Simulation summary

formula & space group & functional & remark & result & expt. \\
\hline
Sr5As3H & P63/mcm & G0W0 with the Wannier-Mott model (from r2SCAN) & with the binding by the Wannier-Mott model & theoretical G0W0+BSE optical gap 1.64 eV & - \\
NaLiS & P4/nmm & G0W0 with the Bethe-Salpeter equation (from r2SCAN) & - & theoretical G0W0+BSE optical gap 5.07 eV; lowest direct exciton energy (G0W0+BSE) 5.07 eV; theoretical binding energy of the exciton associated with the optical gap 0.35 eV & - \\
Ruddlesden-Popper Sr2TiO4 & I4/mmm & G0W0 with the Bethe-Salpeter equation (from r2SCAN) & estimated for the indirect exciton, with the direct one at 3.84 eV & theoretical G0W0+BSE optical gap 3.55 eV & band gap = 3.33 eV (Ruddlesden-Popper n=1 layered perovskite, tetragonal, powder, UV-Vis diffuse reflectance) \\
Ca₃Cl₇Cs₃H₂ & P4/mmm & G0W0 with the Bethe-Salpeter equation (from r2SCAN) & - & theoretical G0W0+BSE optical gap 5.88 eV; lowest direct exciton energy (G0W0+BSE) 5.89 eV; theoretical binding energy of the exciton associated with the optical gap 1.33 eV & - \\
Ca₂N₅PW & Cc & G0W0 with the Bethe-Salpeter equation (from r2SCAN) & estimated for the indirect exciton, with the direct one at 3.34 eV & theoretical G0W0+BSE optical gap 3.20 eV & - \\
MgGe(BO3)2 & P-31c & G0W0 with the Bethe-Salpeter equation (from r2SCAN) & - & theoretical G0W0+BSE optical gap 6.59 eV; lowest direct exciton energy (G0W0+BSE) 6.59 eV; theoretical binding energy of the exciton associated with the optical gap 0.57 eV & - \\
AlAs₂Na₃ & Ibam & G0W0 with the Wannier-Mott model (from r2SCAN) & with the Wannier-Mott model standing in for that equation, estimated for the indirect exciton, with the direct one at 2.17 eV & theoretical G0W0+BSE optical gap 2.05 eV & - \\
F₆LiP & R-3 & G0W0 with the Bethe-Salpeter equation (from r2SCAN) & - & theoretical G0W0+BSE optical gap 11.53 eV; lowest direct exciton energy (G0W0+BSE) 11.53 eV; theoretical binding energy of the exciton associated with the optical gap 2.72 eV & - \\